Q: What does r²SCAN give for the (1 0 1) surface plane of monoclinic Sr₂Zn₂In (space group C2/c)?
A: The work function is 3.13 eV.

Task: estimate the r²SCAN+rVV10 result for tetragonal ThSnSe (space group P4/nmm).
Answer: volume per atom 26.3 Å^3/atom

Q: What does r²SCAN give for orthorhombic Cs₃AuGe₄ (space group Pmmn)?
A: The volume per atom is 36.8 Å^3/atom.
Measurements on it find a volume of 35.69 Å³/atom (diffraction).

Task: estimate the r²SCAN+rVV10 result for the (2 1 0) surface plane of cubic AuGeTe (space group P2₁3).
Answer: surface formation energy 0.63 J m⁻²